With DFT-LDA, we obtain for Br4KNaTl2 (Cmmm, No. 65) a formation energy from the elements of -1.48 eV atom⁻¹. Calculations on ordered Mo0.75W0.25N (P-6m2, No. 187) with DFT-LDA yield an average DOS within approximately ±0.4 eV of the Fermi level of 0.531 states/eV per atom. Calculations on rhombohedral KNbO3 (biaxially strained by +0.8% in the (11-20) plane) with DFT (PBEsol) yield a min. optical phonon freq. at Γ (imag. as negative) of 171.7 cm-1, a κ_l,avg (300 K) of 8.011 W m-1 K-1, a phonon thermal conductivity perpendicular to the c-axis at 300 K of 8.332 W m-1 K-1, a κ_L,c(300 K) of 7.368 W m-1 K-1 and an isotropic average of the lattice thermal conductivity tensor at 300 K in the absence of isotopic disorder of 8.056 W m-1 K-1. In the lab, unstrained KNbO3 (orthorhombic, Amm2) shows a thermal conductivity of 4 W/(m K). Calculations on LaSc3 (P-6m2) with SevenNet-l3i5 (machine-learned potential) yield a volume per atom of 27.2 Å³ per atom. With LAK, we obtain for cubic NZr a calculated band-gap energy of 0.00 eV. When it is measured, the band gap is 0 eV (a metal, no gap). With PET-OMAD-S (machine-learned potential), we obtain for Ag2O3 (Fdd2) a volume per atom of 12.3 Å³ per atom. When it is measured, the volume is 12.36 Å³/atom (diffraction). Calculations on Sc4Ag4Al3Ga (Imm2) with hybrid DFT (HSE06) yield a calculated band-gap energy of 0.00 eV. With PET-OMAD-S (machine-learned potential), we obtain for Au2AlGaS4 (I-4) (remark: without LO-TO splitting) a top zone-centre optical mode of 415 cm-1. With r²SCAN+D3(BJ)-ATM, we obtain for stannite-type CdCu2GeTe4 a volume per atom of 28.2 Å³ per atom. With MACE-MPA-0 (machine-learned potential), we obtain for Al7AuCa2 (P-4m2, No. 115) a formation energy from the elements of -0.31 eV atom⁻¹. With MACE-MPA-0+D3(BJ) (machine-learned potential), we obtain for BaCd2O4Rb2 (C2/m, No. 12) (remark: without LO-TO splitting) a top zone-centre optical mode of 448 cm-1. Calculations on BaFScSe2 (P4/mmm, No. 123) with DFT (r2SCAN) yield a min. optical phonon freq. at Γ (imag. as negative) of 63.14 cm-1, a κ_l,avg (300 K) of 5.178 W m-1 K-1, a phonon thermal conductivity perpendicular to the c-axis at 300 K of 3.941 W m-1 K-1 and an isotropic average of the lattice thermal conductivity tensor at 300 K in the absence of isotopic disorder of 5.240 W m-1 K-1. With DFT (PBEsol), we obtain for Zn3HgW2O8 (P1) a hole eff. mass (directional harmonic avg.) of 0.516 m0, a G_VRH of 36.82 GPa, an isotropic Young's modulus in the Voigt–Reuss–Hill (VRH) scheme of 95.91 GPa, a maximum phonon frequency at Γ (simulation cell) of 892.9 cm-1, a VRH Poisson's ratio of 0.302 and a longitudinal wave speed c_L in a polycrystal of 4.118 km/s. Calculations on Hg3SSeTe (P3m1, No. 156) with DFT (PBEsol) (remark: without LO-TO splitting) yield a top zone-centre optical mode of 244 cm-1. With DFT (r2SCAN), we obtain for Al2Se4Te (I4/m, No. 87) (biaxially strained by +2% in the (001) plane) a lattice parameter a of 7.842 Å, a length of lattice vector c of 6.329 Å, a ρ_calc of 4.245 g/cm³, a mean NN distance of 2.474 Å, a min. Te–1NN distance of 2.847 Å and a maximum first-shell bond length around tellurium of 2.847 Å. Calculations on Al2As3Ga2Sb (Fmm2, No. 42) with DFT (PBEsol) yield a hole eff. mass (directional harmonic avg.) of 0.140 m0, a G_VRH of 37.70 GPa, an isotropic Young's modulus in the Voigt–Reuss–Hill (VRH) scheme of 94.88 GPa, a VRH Poisson's ratio of 0.258 and an empirically predicted hardness H_V of 5.693 GPa. With DFT (PBEsol), we obtain for Ca5Se4Te (I4/m) a min. optical phonon freq. at Γ (imag. as negative) of 73.84 cm-1, a mean high-frequency relative permittivity of 6.070, a mean long-wavelength refractive index of 2.464 and an optical birefringence (extraordinary minus ordinary) of -0.001. Calculations on Na2Cd2SSe2 (C2/m) with DFT (PBEsol) yield a bulk modulus B of 26 GPa. With SevenNet-0 (machine-learned potential), we obtain for Ca2GePd4Sb2Si (Amm2, No. 38) (remark: without LO-TO splitting) a top zone-centre optical mode of 299 cm-1. Calculations on CCuNO (Cmcm, No. 63) with vdW-DF2 (remark: doubtful: it relaxed to a cell whose proportions differ from the given one's by over 8%) yield a hole eff. mass (directional harmonic avg.) of 1.274 m0. Calculations on Al3Ru6TaZr2 (Cmmm, No. 65) with rev-vdW-DF2 yield an average DOS within approximately ±0.4 eV of the Fermi level of 0.435 states/eV per atom. Calculations on BaLaIr2Ge2 (P4mm) with PET-OMAD-S (machine-learned potential) yield a formation energy from the elements of -0.67 eV atom⁻¹. Calculations on AgNb6Pt (Pm-3, No. 200) with DFT (r2SCAN) yield a volume per atom of 17.5 Å³ per atom. Calculations on Ag2CaGa4 (I4/mmm, No. 139) with DFT (PBEsol) yield a min. optical phonon freq. at Γ (imag. as negative) of -56.67 cm-1. Calculations on chalcopyrite AgAlSe2 with hybrid DFT (HSE06) yield a calculated min. direct gap of 2.320 eV. When it is measured, the band gap is 2.55 eV. With PBEsol+D3, we obtain for Bi2Cs2MgSr (P-4m2, No. 115) a calculated min. direct gap of 0.805 eV. Calculations on MoAgNi2 (I-4m2) (on the lattice of MoRuNi2) with DFT (PBEsol) yield an average DOS within approximately ±0.2 eV of the Fermi level of 1.048 states/eV per atom, an average Fermi velocity of 2.291 10⁵ m/s, a max. atomic spin moment m_s of 0.000 μB, a direction-averaged Drude plasma frequency of 3.642 eV, a Drude ħω_p (ab-plane component) of 4.149 eV and a Drude plasma frequency for light polarized along c of 2.318 eV. Calculations on PtAg3 (Pm-3m) (at 2 GPa) with vdW-DF2 (remark: without LO-TO splitting) yield a top zone-centre optical mode of 160 cm-1. With DFT (PBEsol), we obtain for Rb2N3I (P4/mbm) a formation energy from the elements of -0.71 eV atom⁻¹. With HISS+SOC, we obtain for Pb3MgS2Se2 (R-3m) a calculated band-gap energy of 0.38 eV. Calculations on AuInO2 (R-3m, No. 166) with SevenNet-0 (machine-learned potential) yield a G_VRH of 19.89 GPa, an isotropic Young's modulus in the Voigt–Reuss–Hill (VRH) scheme of 56.19 GPa, an elastic tensor component C11 of 137.1 GPa, an elastic tensor component C12 of 72.48 GPa, an elastic tensor component C13 of 85.73 GPa and an elastic tensor component C33 of 240.5 GPa. With hybrid DFT (HSE06), we obtain for Ti2CSb (P63/mmc) a calculated band-gap energy of 0.00 eV.